HSEsol predicts that IrScLiP in F-43m, cubic has a calculated Eg of 0.6 eV. SCAN+rVV10 gives Zn2PN3 in Cmc21 (-2% biaxial strain in the (010) plane) a calculated Eg of 3.2 eV. When unstrained Zn2PN3 (Cmc21) is measured, the band gap is 3.7 eV (powder, diffuse reflectance). DSH predicts that Rb2MgHgF6 in Fm-3m has a calculated Eg of 8.3 eV. SCAN+rVV10 predicts that NiRu2Hf3 in P4/mmm, tetragonal has a calculated Eg of 0.0 eV. HSE predicts that Au8MnCu3 in C2/m has a calculated Eg of 0.0 eV. mBJ predicts that SnGa4Sb2S in I-42m, tetragonal has a calculated Eg of 0.7 eV. HSE gives GaVF6 in R-3, rhombohedral (+2.25% biaxial strain in the (0001) plane, other dimensions held) a calculated Eg of 3.7 eV. r2SCAN+D4 gives Al2Ga3AsP4 in Imm2, orthorhombic a calculated Eg of 1.8 eV. HSE predicts that Al3CuTi2 in P3m1, trigonal has a calculated Eg of 0.0 eV. DFT-LDA predicts that Ag2Ba2S2Se in C2/m, monoclinic (+1.5% biaxial strain in the (001) plane) has a calculated Eg of 0.9 eV. HSE predicts that Ga2Al3N3P2 in R3m has a calculated Eg of 0.0 eV. HSE predicts that MgC2 in P4_2/mnm, tetragonal has a calculated Eg of 3.7 eV.